Calculated properties

B3LYP run on monoclinic nickel(II) tungstate finished: spin contribution to the Ni magnetic moment = 1.70 μ_B; vs lab value: ordered moment 2.25 μB (single crystal, for Ni, single-crystal neutron diffraction)
rev-vdW-DF2 run on antiperovskite MgNi3C finished: spin contribution to the Ni magnetic moment = 0.00 μ_B
PBE+U run on nickel(II) orthosilicate spinel finished: spin contribution to the Ni magnetic moment = 1.72 μ_B; vs lab value: Ni2SiO4 (Pnma): ordered moment 2.08 μB (for Ni, 2 K, neutron powder diffraction)
BLYP run on polydymite (trinickel tetrasulfide) finished: spin contribution to the Ni magnetic moment = 0.00 μ_B
B3LYP run on kagome-staircase nickel orthovanadate finished: spin contribution to the Ni magnetic moment = 1.68 μ_B; vs lab value: ordered moment 2.4 μB (single crystal, for Ni, 0.1 K, single-crystal neutron diffraction)
PBE+U run on perovskite potassium nickel trifluoride finished: spin contribution to the Ni magnetic moment = 1.75 μ_B; vs lab value: ordered moment 2.2 μB (cubic, for Ni, 4.2 K)
revPBE+D3 run on pyrite-type nickel disulfide [No. 205] (remark: D3 may have made this false) finished: spin contribution to the Ni magnetic moment = 0.56 μ_B; vs lab value: ordered moment 1.17 μB (for Ni)
RPBE run on kotoite-type nickel orthoborate finished: spin contribution to the Ni magnetic moment = 1.57 μ_B
optB88-vdW run on CaCu5-type LaNi5 [P6/mmm] finished: spin contribution to the Ni magnetic moment = 0.35 μ_B
revPBE run on Ni (nickel) finished: spin contribution to the Ni magnetic moment = 0.70 μ_B; vs lab value: ordered moment 0.6 μB (fcc, for Ni, 0 K, neutron diffraction)
r²SCAN0 run on Ni2TiAl [No. 225] finished: spin contribution to the Ni magnetic moment = 0.62 μ_B
HSE06+D3 run on heazlewoodite (trinickel disulfide) (remark: D3 may have made this false) finished: spin contribution to the Ni magnetic moment = 0.00 μ_B